## W2S3Te (space group #156)
PBE+D3(BJ) results
V/N: 18.9 Å³ per atom

## Co2NiSi6 (space group #63)
PET-OMat-S (machine-learned potential) results
V/N: 12.9 Å³ per atom

## CuAgCl2 (space group P-4m2)
SevenNet-0+D3(BJ) (machine-learned potential) results
V/N: 22.1 Å³ per atom

## MgGeO2 (space group #38)
DFT-LDA results
V/N: 11.4 Å³ per atom

## Ba2TiTaO6 (space group #123), +2.4% uniaxial strain along [001]
PET-OMat-S (machine-learned potential) results
V/N: 13.9 Å³ per atom

## Sc3AlN4 (space group P21/m)
PET-OMat-S (machine-learned potential) results
V/N: 10.8 Å³ per atom

## ZnIn2SnO6 (space group #187)
r2SCAN+D3(BJ)-ATM results
V/N: 12.6 Å³ per atom

## TlInNP (space group #160)
PET-MAD-S 1.6 (machine-learned potential) results
V/N: 21.1 Å³ per atom

## BaCaSn2O6 (space group Fm-3m)
WC results
V/N: 13.8 Å³ per atom

## GaAl2N3 (space group P-3m1), +1.2% biaxial strain in the (0001) plane
DFT (PBE) results
V/N: 9.1 Å³ per atom

## Hf3TiN4 (space group #166)
PET-OMat-S (machine-learned potential) results
V/N: 11.2 Å³ per atom

## w-BN (space group P63mc), +3% uniaxial strain along [0001]
DFT (PBEsol) results
V/N: 6.0 Å³ per atom
observed: unstrained BN (F-43m): volume = 5.91 Å³/atom (diffraction)

## NaTi2O3 (space group #164)
DFT (PBE) results
V/N: 10.5 Å³ per atom

## Al2B2N3As (space group #160), at 1 GPa
rev-vdW-DF2 results
V/N: 10.4 Å³ per atom

## BeFeCo2 (space group #123)
PET-OMat-S (machine-learned potential) results
V/N: 10.1 Å³ per atom

## Cs2YAsSe (space group #187)
PET-OMat-S (machine-learned potential) results
remark: doubtful: it relaxed to a cell whose proportions differ from the given one's by over 8%
V/N: 49.3 Å³ per atom

## CaCuP (space group #194), +0.75% biaxial strain in the (0001) plane
PET-MAD-S 1.6 (machine-learned potential) results
V/N: 18.5 Å³ per atom

## ScGaO3 (space group Cm)
DFT-LDA results
V/N: 10.9 Å³ per atom

## ScInSi2O7 (space group #5)
SevenNet-0 (machine-learned potential) results
V/N: 12.1 Å³ per atom

## MgY (space group P-6m2)
PET-OMat-S (machine-learned potential) results
V/N: 28.5 Å³ per atom
observed: MgY (Pm-3m): volume = 27.37 Å³/atom (diffraction)

## Gd11Ni4Ag9 (space group Cmmm)
PBE+U results
V/N: 22.9 Å³ per atom

## WC-type MoN (space group #187)
r2SCAN meta-GGA results
V/N: 10.1 Å³ per atom
observed: MoN (P63mc): volume = 10.01 Å³/atom (diffraction)

## Sn2SiGe3 (space group Imm2)
PET-OMat-S (machine-learned potential) results
V/N: 27.2 Å³ per atom

## AlPSe4 (space group #23)
r2SCAN+D3(BJ) results
V/N: 27.9 Å³ per atom

## HfSiO4 (space group F-43m), at 1.5 GPa
DFT (PBEsol) results
V/N: 22.7 Å³ per atom
observed: HfSiO4 (I41/amd) at ambient pressure: volume = 10.73 Å³/atom (diffraction)

## InAlAsP (space group Pmm2)
DFT (PBE) results
V/N: 24.8 Å³ per atom

## HgZnTe2 (space group #115)
MACE-MPA-0+D3(BJ) (machine-learned potential) results
V/N: 31.8 Å³ per atom

## Bi2S2Te (space group #139), at 2 GPa
PBE+D3(BJ) results
V/N: 25.9 Å³ per atom

## GaInO3 (space group #155)
SevenNet-0 (machine-learned potential) results
V/N: 11.6 Å³ per atom
observed: GaInO3 (P63/mmc): volume = 11.42 Å³/atom (diffraction)

## MgSc2GeO6 (space group P21/c), at 15 GPa
DFT (PBEsol) results
V/N: 9.3 Å³ per atom

## ZnSiN2 (space group #156), -0.5% uniaxial strain along [0001]
DFT (PBEsol) results
V/N: 10.4 Å³ per atom

## TaWMo2 (space group #10), -1% biaxial strain in the (001) plane
SevenNet-l3i5 (machine-learned potential) results
V/N: 16.3 Å³ per atom